DFT results

Within r2SCAN meta-GGA, triiron boride (Fe₃B) in I4̄2m (-3.6% equibiaxial strain in (100), other strain components zero) is found to have a net magnetic moment of 1.54 μB/atom.
Within SevenNet-0 (machine-learned potential), Ni₂Li in Fd3̄m is found to have a lowest optical phonon at the zone centre (negative if imaginary) of 106.0 cm⁻¹.
Within DFT-LDA, C₅FeO₅ in C2/c (at p = 3 GPa) is found to have a mean electron effective mass of 4.09 m_e.
Sn₂Rh₃CoSc₂ in Fmmm (uniaxial [100] strain of +3%) was studied in r2SCAN meta-GGA, where its density of states within about 0.2 eV of the Fermi level equals 0.492 states/eV per atom, its energy relative to the unstrained cell equals 5.081 meV/atom and its uniaxial stress, positive in tension equals 3.696 GPa.
Within r2SCAN+D3(BJ), Bi₃Se₄ in R3̄m (biaxial ε_∥ = -1%, (0001) plane) is found to have a strain normal to the (0001) plane of 1.555 %.
Sc5HfAu4 in P4/mmm was studied in r2SCAN meta-GGA, where its bulk modulus equals 104 GPa.
Within DFT (PBEsol), Al₇GaP₂As₆ in Pm is found to have a formation energy of -0.44 eV/atom.
Sn4GeTe5 in I4/mmm was studied in DFT (PBEsol), where its shear modulus (Hill average) equals 29.85 GPa, its Young's modulus (Hill average) equals 74.14 GPa, its elastic constant C11 equals 86.89 GPa, its elastic constant C12 equals 55.62 GPa, its elastic constant C13 equals 2.07 GPa and its elastic constant C33 equals 137.8 GPa.
Within PET-OMat-S (machine-learned potential), AlVTi₅C₃ in R3m is found to have a bulk modulus of 148 GPa.
Within MACE-MPA-0 (machine-learned potential), Ga₄CdSb₄S in R3m (remark: without LO-TO splitting) is found to have a highest zone-center phonon frequency of 288 cm-1.
Sn4Si9C in Cm (-1.6% uniaxial strain along [001]) was studied in DFT (PBEsol), where its energy relative to the unstrained cell equals 2.466 meV/atom and its uniaxial stress, positive in tension equals -2.292 GPa.
Within DFT (PBEsol), Al5As4Sb in Imm2 is found to have a volume of 24.1 Å³/atom.
MoSnSSe₃ in Pm was studied in r2SCAN meta-GGA (remark: doubtful: it includes the strain energy of another functional's geometry), where its formation energy equals -0.42 eV/atom.
MnCo3Pt2Ni2 in P-4m2 (at 8 GPa) was studied in r2SCAN+rVV10, where its net magnetic moment equals 1.43 μB/atom.
ZnCd₂MgSe₄ in P1 was studied in PET-OMAD-S+D3(BJ) (machine-learned potential) (remark: without LO-TO splitting), where its highest zone-center phonon frequency equals 301 cm-1.
Within SevenNet-l3i5 (machine-learned potential), IrAg₂BaF₈ in P2/m is found to have a formation energy of -1.96 eV/atom.
Within HSE06 hybrid DFT, Pt₂VS₆ in R3̄ (alternating spin-up and spin-down (101̄1) planes) (remark: doubtful: it includes the strain energy of another functional's geometry) is found to have an energy relative to the ferromagnetic start of -236.7 meV per V atom.
Within SevenNet-l3i5 (machine-learned potential), ZrCo3 in Pm-3m is found to have a formation energy of -0.22 eV/atom.
PdFe₃Te₈ in C2/m was studied in DFT (PBEsol), where its volume equals 22.5 Å³/atom.
Sc₃Se₂S₂ in C2/m was studied in MACE-MPA-0 (machine-learned potential), where its shear modulus (Hill average) equals 31.78 GPa, its Young's modulus (Hill average) equals 80.17 GPa, its Poisson's ratio (Hill average) equals 0.262, its longitudinal speed of sound in a polycrystal equals 5.106 km/s, its transverse speed of sound in a polycrystal equals 2.902 km/s and its elastic Debye temperature equals 340.5 K.
InAlGa₄N₆ in Cmmm ([001] axis strained by +1.6%, remaining dimensions unchanged) was studied in DFT (PBEsol), where its lowest optical phonon at the zone centre (negative if imaginary) equals -74.81 cm⁻¹.
NbHf₃O₈ in P4̄m2 (biaxial ε_∥ = -0.75%, (001) plane) was studied in DFT-LDA, where its calculated band gap equals 0.00 eV.
AsNO in Cc was studied in HSE06+BSE, where its binding energy of the lowest direct exciton equals 0.907 eV, its energy of the lowest bright exciton equals 4.054 eV and its refractive index at 589 nm with excitons equals 2.064.
C₁₄H₄Br₁₀ in P1̄ (at p = 1 GPa) was studied in DD-RSH-CAM, where its calculated smallest direct gap equals 4.880 eV.
ZnHgMg₂SeTe₃ in Pmm2 was studied in DFT (PBEsol) (remark: doubtful), where its mean electronic relative permittivity equals 8.084 and its long-wavelength refractive index (mean over directions) equals 2.843.
Within HSE06 hybrid DFT, PbCd3S4 in Pm (+1.5% biaxial strain in the (001) plane) is found to have a mean electron effective mass of 0.29 m_e.
Within DFT (PBEsol), Zn₁₂ZrHfY₂ in P6̄m2 is found to have a volume of 16.5 Å³/atom.
GaPd₂Zr in Fm3̄m was studied in SOGGA, where its density of states within about 0.2 eV of the Fermi level equals 0.644 states/eV per atom and its mean Fermi velocity equals 4.045 10⁵ m/s.
Ag2CdSnSSe3 in Aem2 was studied in HSE12s, where its calculated band gap equals 0.31 eV.
Within PBEsol+DMFT, Ni₇Nb in P6̄m2 is found to have a calculated band gap of 0.00 eV.
CuFe₄Ta₅ in P4/mmm was studied in HSE06 hybrid DFT, where its density of states within about 0.2 eV of the Fermi level equals 0.544 states/eV per atom, its spin polarisation near the Fermi level equals 15.17 % and its largest spin moment on one atom equals 2.539 μB.
C40 chromium disilicide (uniaxial [0001] strain of -1%) was studied in DFT (PBEsol), where its volume equals 11.5 Å³/atom. Experiment gives unstrained CrSi2 (P6422) a volume of 12.02 Å³/atom (diffraction).